Computed values

Task: estimate the r2SCAN0 result for magnesium mercury telluride (Mg2Hg3Te5) in #119.
Answer: calculated direct band gap 1.788 eV

Q: What does GW (G0W0@r2SCAN) give for Mg2ZnO3 in I4/mmm?
A: The calculated direct band gap is 5.778 eV.

Task: estimate the HSE result for YGaAl2N4 in P-42m.
Answer: calculated direct band gap 3.853 eV

Q: What does DD-RSH-CAM give for BaCaO6RaTe in #216?
A: The calculated direct band gap is 6.696 eV.

Task: estimate the HLE17 result for Br6CaRbSb in #149.
Answer: calculated direct band gap 3.562 eV

Q: What does PBEsol+SOC give for ceria (CeO2) in #225 (-2.4% biaxial strain in the (001) plane)?
A: The calculated direct band gap is 2.077 eV.
As measured, unstrained CeO2 (fluorite, Fm-3m) has a smallest direct gap of 3.37 eV (powder, diffuse reflectance).

Task: estimate the PBE0 result for Al2BP3 in #156 (at 6 GPa).
Answer: calculated direct band gap 2.984 eV

Q: What does HISS give for MgCdIn4O8 in F-43m?
A: The calculated direct band gap is 4.022 eV.

Task: estimate the HSE result for GeSiSn in #156 (-1% biaxial strain in the (0001) plane) (remark: doubtful).
Answer: calculated direct band gap 0.216 eV

Q: What does optB88-vdW give for MgSSeZn in #160?
A: The calculated direct band gap is 1.590 eV.

Q: What does HSE06+D3(BJ) give for gallium selenide (GaSe) in #166 (on the lattice of GaS)?
A: The calculated direct band gap is 2.609 eV.
In experiments on unstrained GaSe (ε, P-6m2), the smallest direct gap is 2.03 eV (single crystal, 300 K, from excitonic lineshape fit to absorption edge, E perpendicular to c, optical absorption).

Q: What does r2SCAN0 give for Be3Cd2STe4 in #160?
A: The calculated direct band gap is 2.271 eV.

Task: estimate the HSEsol result for Ba2BiTaO6 in C2/m (+1% uniaxial strain along [001]).
Answer: calculated direct band gap 3.449 eV
Experimentally, Ba2BiTaO6 (R-3) has a band gap of 3.2 eV (film, 40 nm, optical absorption).

Task: estimate the HSE result for chalcopyrite CdGeAs2 in I-42d (+3.6% shear strain between [001] and [110]).
Answer: calculated direct band gap 0.398 eV, total energy per atom referenced to zero strain 4.636 meV per atom and shear component of the stress tensor 1.667 GPa
Experimentally, unstrained CdGeAs2 (I-42d) has a band gap of 0.53 eV.

Q: What does HLE17 give for AgPS in #62 (at 4.5 GPa)?
A: The calculated direct band gap is 0.974 eV.

Q: What does r²SCAN give for Br4Rb2Te in #139 (on the lattice of Rb2SeBr4)?
A: The calculated direct band gap is 2.116 eV.

Task: estimate the LC-ωPBE result for magnesium zirconium nitride (MgZrN2) in #166 (+2% biaxial strain in the (0001) plane).
Answer: calculated direct band gap 8.196 eV

Q: What does rev-vdW-DF2 give for SiC in P-6m2 (-1% uniaxial strain along [11-20])?
A: The calculated direct band gap is 1.851 eV.
When unstrained SiC (cubic, F-43m) is measured, the smallest direct gap is 6.0 eV (300 K).

Task: estimate the GGA-PBEsol result for orthorhombic GaLaO3 (+3.6% shear strain between [100] and [010]).
Answer: calculated direct band gap 3.700 eV
Experimentally, unstrained GaLaO3 (Pnma) has a band gap of 4.4 eV.

Q: What does r2SCAN+rVV10 give for titanium zirconium platinum selenide (TiZrPtSe6) in #149?
A: The calculated direct band gap is 0.809 eV.

Task: estimate the r²SCAN result for barium lutetium sulfide (Ba3Lu2S6) in #139.
Answer: calculated direct band gap 1.842 eV

Task: estimate the DD-r2SCANH result for rubidium strontium osmium oxide (Rb2SrOsO6) in #225.
Answer: calculated direct band gap 3.032 eV

Q: What does GLLB-SC give for Cd3PbSSe3 in #25?
A: The calculated direct band gap is 2.315 eV.

Task: estimate the RS-DDH+SOC result for lanthanum scandium indium nitride (La2Sc3In2N7) in #160.
Answer: calculated direct band gap 1.584 eV

Task: estimate the SCAN0 result for C4CdHgN4S4 in #82 (+3% uniaxial strain along [100]).
Answer: calculated direct band gap 4.598 eV
In the lab, unstrained C4CdHgN4S4 (I-4) shows a band gap of 3.27 eV.

Task: estimate the HSE result for hafnium titanium platinum sulfide (HfTi2PtS8) in #12.
Answer: calculated direct band gap 1.080 eV and direction-averaged hole mass mh (harmonic mean) 0.469 m0

Q: What does r²SCAN give for InAl4Sb5 in I-4m2 (-2.4% biaxial strain in the (001) plane)?
A: The calculated direct band gap is 1.440 eV.

Q: What does SCAN0 give for CdCu2Se4Si in #31?
A: The calculated direct band gap is 2.449 eV.

Q: What does r²SCAN give for thallium zirconium fluoride (Tl2ZrF6) in #164 (at 2.5 GPa)?
A: The calculated direct band gap is 5.516 eV.

Q: What does HSE give for Cu2GeMgTe4 in #121?
A: The calculated direct band gap is 1.011 eV and the direction-averaged hole mass mh (harmonic mean) is 0.218 m0.

Q: What does rev-vdW-DF2 give for lead oxide (PbO) in #62 (at 3 GPa) (remark: doubtful)?
A: The calculated direct band gap is 1.531 eV.
When PbO (P4/nmm) at ambient pressure is measured, the smallest direct gap is 2.84 eV (300 K, optical absorption).

Q: What does M05-2X give for β-O7Si2Y2 (+0.75% biaxial strain in the (100) plane)?
A: The calculated direct band gap is 9.555 eV.